First-principles data

We ran DFT (LDA) on Mg5HgO6 (space group C2/m) (remark: doubtful: it includes the strain energy of another functional's geometry) and found that its formation energy is -2.65 eV/atom.

When SnGe12Si3 (space group Pm) is calculated with DFT-r2SCAN, the lattice constant a is 6.966 Å, the lattice constant b is 4.017 Å and the lattice constant c is 13.31 Å.

We ran DFT-HSE06 on a neutral Al-on-Hf antisite in Hf2Ti2Al3 (space group Cmmm) (28-atom cell, from the pure elements) (remark: doubtful: it includes the strain energy of another functional's geometry) and found that its formation energy is 0.83 eV.

We ran DFT-r2SCAN on Ti3Si4C7 (space group No. 160) and found that its lattice constant a is 3.165 Å and its lattice constant c is 55.63 Å.

When the (10-11) surface plane of Ba-Pt-Al compound Ba2Pt2Al (space group No. 166) (t_film = 15.0 Å) is calculated with DFT-PBEsol (remark: doubtful: the cells may differ in a second way, such as a distortion that only some of them made, so their differences needn't come from the stated change), the work function is 3.00 eV.

When V_As^0 in rock-salt indium monoarsenide (cell size N_atoms = 32) is calculated with HSE12s, the density of states within about 0.4 eV of the Fermi level is 0.379 states/eV per atom.

When CoPTe (space group P21/c) is calculated with PET-OMat-S (machine-learned potential) (remark: without LO-TO splitting), the highest zone-center phonon frequency is 374 cm-1.

We ran DFT-HSE06 on In_Si in pentatitanium trisilicide (Ti5Si3) (space group No. 193) (1 in every 12 substituted) and found that its density of states within about 0.4 eV of the Fermi level is 0.424 states/eV per atom.

We ran DFT-PBEsol on the (1 1 0) surface plane of Ta-W compound Ta5W3 (space group No. 123) (t_film = 11.4 Å) and found that its density of states within about 0.2 eV of the Fermi level is 0.887 states/eV per atom.

When the (11-20) surface plane of titanium ruthenium aluminum nitride Ti4RuAlN2 (space group No. 187) (t_film = 5.9 Å) is calculated with r²SCAN+SOC (remark: doubtful: it includes the strain energy of another functional's geometry), the surface energy is 2.42 J/m2.

When elemental tantalum (Ta) (space group No. 227) is calculated with r²SCAN+SOC, the volume is 18.5 Å³/atom. When Ta (P-421m) is measured, the volume is 18.44 Å³/atom (295 K, diffraction).

We ran MACE-MPA-0 (machine-learned potential) on the titanium tantalum niobium telluride Ti2TaNbTe2 (space group No. 99) (remark: doubtful: it includes the strain energy of another functional's geometry) and found that its energy of mixing from TiNbTe and TiTaTe in the P4/nmm structure is -3.293 meV/atom.